Simulation summary

DFT (r2SCAN) predicts that Ti4FeNi3 [P4/mmm] (on the lattice of Ti4FePd3) has a theoretical bandgap of 0.00 eV. HSE06+D3 gives C4H4N8O2 [P21/c] (-2.4% uniaxial strain along [001]) a theoretical bandgap of 3.43 eV. TPSS gives Ti2Ir6B [Fm-3m] a theoretical bandgap of 0.00 eV. DFT (r2SCAN) predicts that HgZn4S3Se2 [Imm2] has a theoretical bandgap of 1.30 eV. TM gives Sn4Ge10SiC [P1] (-2.25% biaxial strain in the (001) plane, other dimensions held) a theoretical bandgap of 0.00 eV. DFT (r2SCAN) predicts that CuTa$_{9}$ [No. 65] (pressurized to 1.5 GPa) has a theoretical bandgap of 0.00 eV. TASK predicts that La3Y3Pd8 [R3] has a theoretical bandgap of 0.00 eV. DFT (PBEsol) gives Sc$_{2}$Sr$_{4}$C [No. 141] a theoretical bandgap of 0.00 eV. DFT (PBEsol) predicts that inverse Heusler Ti2FeGa [F-43m] (+2.4% uniaxial strain along [111], other dimensions held) has a theoretical bandgap of 0.00 eV. hybrid DFT (HSE06) predicts that AlPbMn$_{2}$ [No. 123] (lattice parameters set to Mn$_{2}$GaAl values) has a theoretical bandgap of 0.00 eV. hybrid DFT (HSE06) gives Sc$_{3}$SbIn$_{2}$F$_{14}$ [No. 44] (pressurized to 5 GPa) a theoretical bandgap of 4.81 eV. hybrid DFT (HSE06) gives WAs [No. 109] (lattice parameters set to WP values) a theoretical bandgap of 0.00 eV. AM05 gives Zr$_{4}$MgN$_{5}$ [No. 71] (+3% biaxial (001) strain at constant perpendicular cell length) a theoretical bandgap of 0.00 eV. hybrid DFT (HSE06) predicts that Mg$_{2}$SnZn$_{2}$Se$_{5}$ [No. 107] has a theoretical bandgap of 0.00 eV. hybrid DFT (HSE06) gives Al$_{5}$NiWTi [No. 3] a theoretical bandgap of 0.00 eV. GLLB-SC gives Zr2Pd2InP [I-42d] a theoretical bandgap of 0.56 eV. hybrid DFT (HSE06) predicts that In3Al3P2As4 [P3m1] has a theoretical bandgap of 1.38 eV. DFT (PBEsol) gives PSeO [No. 139] a theoretical bandgap of 0.00 eV. rev-vdW-DF2 gives HfTiS4 [C2/m] a theoretical bandgap of 0.22 eV. DFT (PBEsol) gives Ga$_{2}$Ru$_{3}$Mo$_{3}$ [No. 160] (under biaxial strain of +3% in the (0001) plane) a theoretical bandgap of 0.00 eV. hybrid DFT (HSE06) predicts that AlGa$_{2}$N$_{3}$ [No. 156] (under biaxial strain of +1% in the (0001) plane) has a theoretical bandgap of 3.75 eV. As measured, AlGa2N3 (alloy, P63mc) has a band gap of 4.09 eV (film, photoluminescence peak). DFT (r2SCAN) gives CuRh2Se4 [Fd-3m] (-2.25% biaxial strain in the (100) plane, other dimensions held) a theoretical bandgap of 0.00 eV. When unstrained CuRh2Se4 (spinel, Fd-3m) is measured, the band gap is 0 eV (a metal, no gap). hybrid DFT (HSE06) predicts that HfCa$_{3}$Sr$_{3}$O$_{8}$ [No. 12] (uniaxial strain ε = -2% along [001]) has a theoretical bandgap of 5.49 eV. rVV10 gives XeF2 [I4/mmm] (at 2 GPa) a theoretical bandgap of 2.06 eV. r2SCAN+rVV10 gives TaZrHfSe$_{6}$ [No. 156] a theoretical bandgap of 0.00 eV. SCAN0 gives InSbTe$_{2}$ [No. 12] (pressurized to 1 GPa) a theoretical bandgap of 1.19 eV. HSE06+D3 gives C$_{10}$Br$_{8}$ [No. 14] a theoretical bandgap of 2.85 eV. PBEsol+DMFT gives Cu$_{2}$As$_{2}$SeS [No. 7] a theoretical bandgap of 0.00 eV. SCAN predicts that PtSSe [No. 156] has a theoretical bandgap of 0.26 eV. HSE06+D3(BJ) predicts that C$_{16}$H$_{10}$ZnN$_{4}$S$_{4}$ [No. 5] has a theoretical bandgap of 3.55 eV. hybrid DFT (HSE06) gives Mo4Se2TeS5 [Cm] (on the lattice of Zr4Se2TeS5) a theoretical bandgap of 0.00 eV. GW (G0W0 from PBE) gives LiNO3 [R-3c] a theoretical bandgap of 6.75 eV.